DFT results

Q: What does HSE06 give for a Pb_Al center in sodalite-type Cd4Al6O12Te (1-in-12 replacement)?
A: The calculated width of the largest electronic gap close to E_F is 1.645 eV, the calculated occupied-unoccupied gap is 0.994 eV, the total magnetic moment per cell is 1 μB and the maximum atom-resolved spin moment is 0.150 μB.

Task: estimate the PBEsol result for GdCuGa3 (I4mm).
Answer: V/N 17.5 Å³/atom
In experiments on GdCuGa3 (I4mm), the volume is 17.87 Å³/atom (293 K, diffraction).

Q: What does PBEsol give for a neutral Ga interstitial in HfCo2Ga (P63/mmc) (32-atom cell)?
A: The average DOS within approximately ±0.4 eV of the Fermi level is 0.923 states/eV per atom, the spin polarization near the Fermi level is -6.47 %, the total magnetic moment per cell is 1.942 μB and the maximum atom-resolved spin moment is 0.813 μB.

Q: What does PET-MAD-S 1.6 (machine-learned potential) give for TaPt8 (I4/mmm)?
A: The V/N is 15.5 Å³/atom.